Calculated properties

Compound  Symmetry  Case  Functional  Remark  Result  experiment
Eu2Y2Rh9Ge5  R-3m  -  PBE+U  -  magnetic moment per atom 0.77 μ_B/atom  -
TiMoS2Se2  P3m1  -  DFT (r2SCAN)  doubtful  electronic density of states near the Fermi level (within about 0.2 eV) 0.180 states/eV per atom  -
NiAgCu2  I-4m2  +2.4% uniaxial strain along [110]  DFT (r2SCAN)  -  electronic density of states near the Fermi level (within about 0.2 eV) 0.434 states/eV per atom; mean magnitude of the group velocity on the Fermi surface 6.061 10⁵ m/s; strain energy per atom 2.334 meV/atom; uniaxial stress σ (positive in tension) 2.453 GPa  -
Ga₂AlP₃  Cm  -  DFT (r2SCAN)  doubtful: it includes the strain energy of another functional's geometry  ΔE_f -0.58 eV per atom  -
Pb₂NbZrO₆  Fm3̄m  -  DFT (r2SCAN)  -  ΔE_f -2.40 eV per atom  -
wurtzite BAs  -  -  DFT (PBEsol)  without LO-TO splitting  highest Γ-point phonon frequency 701 1/cm  BAs (zinc blende, F-43m): highest zone-centre phonon 698 cm⁻¹ (single crystal, 294 K, Raman spectroscopy)
Cs₃CuF₅  P4/mbm  +3% [110] uniaxial strain  DFT (PBE)  -  largest single-site spin moment (m_max) 0.665 Bohr magnetons; strain energy per atom 1.231 meV/atom; uniaxial stress σ (positive in tension) 0.692 GPa  -
H-LaBO₃  -  -1% [001] uniaxial strain  DFT (PBE)  -  effective mass of electrons 2.77 m_0  -
IrCu2Al3  Fmm2  -  MACE-MPA-0 (machine-learned potential)  -  min. optical phonon freq. at Γ (imag. as negative) -44.96 1/cm  -
C14 ScFe2  P63/mmc  no spin  AM05  doubtful: it includes the strain energy of another functional's geometry  ΔE relative to the FM-initialized calculation 91.10 meV per Fe atom  -
Ba₂TiSnO₆  Fm3̄m  -  DFT (PBEsol)  -  cell volume per atom 13.3 Å^3/atom  -
NaMgHBr₂  Pmmm  -  DFT (PBEsol)  -  cell volume per atom 20.8 Å^3/atom  -
In₂Ga₃AlN₆  Cm  -  DFT (PBE)  -  cell volume per atom 12.9 Å^3/atom  -
BaSnP₂O₈  C2/m  +1.6% [001] uniaxial strain  DFT (PBEsol)  -  effective mass of electrons 0.65 m_0  -
beta-HgS  F-43m  -  DFT (PBE)  -  polycrystalline longitudinal sound velocity 3.164 km s⁻¹; polycrystalline transverse sound velocity 1.474 km s⁻¹; Debye temperature from elastic constants 164.6 K  HgS (cinnabar, P3121): longitudinal speed of sound 2.4 km/s, transverse speed of sound 1.27 km/s; HgS (phase not stated): Debye temperature 152 K (calorimetric, extrapolated to 0 K)
ordered InSe₀.₅S₀.₅  P3m1  pressure: 3 GPa  r2SCAN+rVV10  -  theoretical minimum direct band gap 1.018 eV  -
orthorhombic CaCl2  Pnnm  -  MACE-MPA-0 (machine-learned potential)  doubtful  cell volume per atom 29.3 Å^3/atom  volume 28.09 Å³/atom (diffraction)
MoSe₂  -  free-standing 2D crystal, biaxially strained in plane by +0.5%  DFT (PBE)  -  min. optical phonon freq. at Γ (imag. as negative) 161.6 1/cm  -
HfMn₃Fe₃Ge₆  P2  +2% [100] uniaxial strain, lateral dimensions fixed  DFT (PBEsol)  -  electronic density of states near the Fermi level (within about 0.4 eV) 0.710 states/eV per atom; spin polarization near the Fermi level -26.09 %; largest single-site spin moment (m_max) 1.942 Bohr magnetons; strain energy per atom 4.958 meV/atom; uniaxial stress σ (positive in tension) 5.899 GPa  -
Li2ZnHfH8  P-1  at 5 GPa  DFT (PBEsol)  -  mass per unit volume 4.644 g cm⁻³; average distance from each atom to its closest neighbor 1.795 Å; mean Hf-site bond distance (CN = 9) 1.968 Å  -
ZrBr₃  P6₃/mcm  (112̄0) in-plane biaxial strain of +2.4%, no out-of-plane cell relaxation  PBE+D3(BJ)  doubtful  electronic density of states near the Fermi level (within about 0.2 eV) 0.432 states/eV per atom  -
InAuSb2  C2/m  -  AM05  -  ΔE_f 0.02 eV per atom  -
perovskite-type RbNbO3  Amm2  -  DFT (PBEsol)  -  theoretical minimum direct band gap 2.948 eV  -
cubic AlF₃  -  biaxially strained by -1% in the (001) plane  DFT (PBEsol)  -  effective mass of electrons 0.56 m_0  -